First-principles data

Q: What does r²SCAN+U give for Cr2CuO4 (Pnma, no. 62)?
A: The gain of a spin spiral over the lowest collinear order is 0.0 meV per magnetic atom, the twist of the spin spiral is 0 ° per nm and the angle from collinear of the spiral's nearest spins that turn is 0.00 °.

Task: estimate the r²SCAN+rVV10 result for Mn4CdSe5 (Cmcm, no. 63).
Answer: formation energy -0.9 eV/atom

Task: estimate the r²SCAN result for Ru2VB (P-1, no. 2).
Answer: density 9.59 g/cm³, energy above competing phases 99 meV/atom, cohesive energy 6.22 eV/atom and states at Fermi level 0.59 per eV per atom

Task: estimate the r²SCAN result for HgBi2O6 (P4_2/mnm, no. 136).
Answer: magnetic moment 0.0 μB/atom

Q: What does r²SCAN give for HfMnN2 (P6_3mc, no. 186)?
A: The magnetic moment is 0.0 μB/atom.

Task: estimate the r²SCAN+rVV10 result for SbSiTe4 (P-1).
Answer: formation energy -0.1 eV/atom

Task: estimate the r²SCAN+rVV10 result for TaY2Te5 (P-1, no. 2) (remark: without spin-orbit coupling).
Answer: calculated band gap 0.1 eV

Q: What does r²SCAN give for VO2F (Cc)?
A: The density is 3.49 g/cm³, the energy above competing phases is 54 meV/atom and the cohesive energy is 5.40 eV/atom.

Task: estimate the r²SCAN result for SnBa2GeO6 (R-3m, no. 166).
Answer: calculated band gap 1.8 eV

Task: estimate the r²SCAN result for the (0001) surface plane of Hf4N3 (R3m, no. 160).
Answer: surface energy 2.3 J/m2

Task: estimate the r²SCAN+U+rVV10 result for Cu2FeAlRh2O7 (R3m) (remark: the magnetic order is undecided).
Answer: magnetic moment 0.0 μB/atom

Q: What does r²SCAN give for NbScZn2N4 (Pm, no. 6)?
A: The volume is 12 Å³/atom.

Q: What does r²SCAN+rVV10 give for PdGeSb2S6 (P-1, no. 2)?
A: The formation energy is -0.3 eV/atom.

Q: What does r²SCAN+rVV10 give for CuAgSF6 (P1, no. 1)?
A: The volume is 13 Å³/atom.

Task: estimate the r²SCAN result for the (001) surface plane of ZrLaF7 (P2_1, no. 4).
Answer: surface energy 0.3 J/m2

Q: What does r²SCAN give for the (210) surface of TiBe (Pm-3m)?
A: The work function is 3.9 eV.

Q: What does r²SCAN+U give for IrVO3 (P21)?
A: The largest atomic moment is 0.94 μB, the magnetisation is 0.23 T, the size of the spin polarisation at Fermi level is 6 % and the lead of parallel spins over the best other order is 8 meV per magnetic atom.

Task: estimate the r²SCAN result for ZrTaN3 (Ibca).
Answer: energy above competing phases -20 meV/atom

Q: What does r²SCAN give for Cr7Zr8Si15 (C2, no. 5)?
A: The formation energy is -0.6 eV/atom.

Q: What does r²SCAN give for the (210) surface plane of Ga6HgGeAs8 (F-43m, no. 216)?
A: The surface energy is 0.7 J/m2.

Task: estimate the r²SCAN+rVV10 result for Bi2MoO5 (Pca21).
Answer: volume 15 Å³/atom

Q: What does r²SCAN give for ScV2Ge (Cmcm)?
A: The density is 5.64 g/cm³, the energy above competing phases is 49 meV/atom, the cohesive energy is 4.79 eV/atom and the states at Fermi level is 0.67 per eV per atom.

Task: estimate the r²SCAN result for NaCaAs (P-62m).
Answer: bulk modulus 42 GPa

Q: What does r²SCAN give for Fe3LaO6 (C2, no. 5)?
A: The volume is 12 Å³/atom.

Task: estimate the r²SCAN result for the (10-10) surface plane of Ni3ScH (P6_3/mmc, no. 194) (spin-paired calculation).
Answer: work function 3.6 eV

Q: What does r²SCAN give for ScCoTe (F-43m, no. 216)?
A: The volume is 18 Å³/atom.

Task: estimate the PBEsol+DMFT at 600 K with a fixed double counting, paramagnetic result for Y2Fe4AlSi3 (Amm2) (double counting: fixed, bands: pbesol, kelvin: 600).
Answer: paramagnet's gap by DMFT 0.0 eV, mass enhancement by DMFT 2.92, electronic heat capacity coefficient γ by DMFT, per formula unit 100.0 mJ/(mol K²), paramagnet's largest lasting local moment along one axis by DMFT 1.39 μB and largest instantaneous local moment along one axis by DMFT 2.13 μB

Experimentally, BiCu (phase not stated) has a band gap of 0 eV (a metal, no gap).
Task: estimate the optB86b-vdW result for BiCu (Cmcm, no. 63).
Answer: calculated band gap 0.0 eV

Q: What does r²SCAN give for the (10-11) surface plane of NbTa2Zr6C2N7 (R3m, no. 160)?
A: The surface energy is 2.2 J/m2.

When V2MoO8 (Cmm2) is measured, the volume is 13.18 Å³/atom (diffraction).
Q: What does r²SCAN+rVV10 give for V2MoO8 (C2/m)?
A: The volume is 12 Å³/atom.

Task: estimate the r²SCAN result for Lu3B5O12 (Pmna, no. 53).
Answer: density 7.05 g/cm³, energy above competing phases 1 meV/atom and cohesive energy 7.00 eV/atom

Q: What does r²SCAN+rVV10 give for Ta2TiO7 (P2_1/c, no. 14) (spin-paired calculation)?
A: The calculated band gap is 2.7 eV.